Calculated properties

MS1 predicts that Ti1 V3 [No. 63] has an electronic density of states near the Fermi level (within about 0.2 eV) of 1.561 states/eV per atom.
HSE06 predicts that the (010) facet of Co1 Fe3 Ni6 [No. 11] (8.0 Å thick layer) has an electronic density of states near the Fermi level (within about 0.2 eV) of 0.209 states/eV per atom, a spin polarization around the Fermi energy of 17.82 % and a maximum atom-resolved spin moment of 3.479 μ_B.
PBEsol+SOC gives Sn1 Ti2 V1 [No. 123] an electronic density of states near the Fermi level (within about 0.2 eV) of 0.816 states/eV per atom.
LDA (VWN) gives Au2AgZn [P4/mmm] an electronic density of states near the Fermi level (within about 0.2 eV) of 0.274 states/eV per atom and a Fermi-surface average of v_F of 10.50 10⁵ m/s.
r2SCAN predicts that Cu1 Ga1 Zn3 [No. 63] has an electronic density of states near the Fermi level (within about 0.2 eV) of 0.195 states/eV per atom.
OFR2 gives the (110) facet of Ag2 Al8 Cu3 [No. 65] (13.7 Å thick layer) an electronic density of states near the Fermi level (within about 0.2 eV) of 0.331 states/eV per atom.
In the lab, VMn2Ga (Fm-3m) shows an ordered moment of 1.28 μB (for Mn, with roughly 8% anti-site disorder, at 6 K, by neutron diffraction). PBEsol predicts that VMn2Ga [Fm-3m] (remark: doubtful) has an electronic density of states near the Fermi level (within about 0.2 eV) of 0.748 states/eV per atom, a Fermi-surface average of v_F of 2.148 10⁵ m/s, a spin polarization around the Fermi energy of -87.95 % and a maximum atom-resolved spin moment of 1.315 μ_B.
PBEsol gives the (110) facet of Hf1 In1 Sc2 [No. 123] (4.6 Å thick layer) an electronic density of states near the Fermi level (within about 0.2 eV) of 0.988 states/eV per atom.